Compound & Symmetry & Method & Remark & Result & measured \\
\hline
Ba$_{3}$Gd$_{2}$P$_{4}$S$_{16}$ & Pbcn, no. 60 & r²SCAN & in its own antiferromagnetic order & magnetic moment per atom 0.00 Bohr magnetons per atom & - \\
β-HfB$_{2}$O$_{5}$ & - & r²SCAN+rVV10 & - & shear modulus (isotropic average) 150 GPa; E (polycrystalline average) 374 GPa; polycrystalline Poisson's ratio ν 0.245; elastic constant C$_{11}$ 426 GPa; elastic constant C$_{12}$ 150 GPa; elastic constant C$_{13}$ 114 GPa & - \\
CeRhAs & Pnma & revPBE, Reuss's bound, as under hydrostatic pressure & - & B$_{0}$ 87 GPa & bulk modulus = 70 GPa (250 K, synchrotron powder XRD in a diamond anvil cell to 2.5 GPa) \\
α-MoSi$_{2}$ & I4/mmm, no. 139 & PBEsol & - & volume per atom 13.3 Å3/atom & volume = 13.42 Å³/atom (diffraction) \\
face-centered cubic Pb & - & BLYP & - & cell parameter a 5.186 angstrom & a = 4.95 Å (polycrystal, 298 K, X-ray powder diffraction) \\
Nd$_{10}$OSe$_{14}$ & I4$_{1}$/acd, no. 142 & r²SCAN & - & volume per atom 25.7 Å3/atom & volume = 25.10 Å³/atom (293 K, diffraction) \\
Cr$_{3}$Ir & Pm$\bar{3}$n, no. 223 & r²SCAN+D3 & - & enthalpy of formation -0.04 eV atom⁻¹ & - \\
BaAl$_{4}$Se$_{7}$ & Pc, no. 7 & PBE+D3 & - & enthalpy of formation -1.08 eV atom⁻¹ & - \\